Computed values

Measurements on MgZnO2 (alloy, P63mc) find a band gap of 4.5 eV (film). We ran HSE06+D3(BJ) on the (10-10) surface of MgZnO₂ (magnesium zinc oxide) in R-3m, no. 166 (5.2 Å thick film) and found that its calculated smallest direct gap is 1.832 eV. We ran MACE-MPA-0 (machine-learned potential) on WGeSi in Cm, no. 8 (remark: without LO-TO splitting) and found that its highest zone-center phonon frequency is 340 cm-1.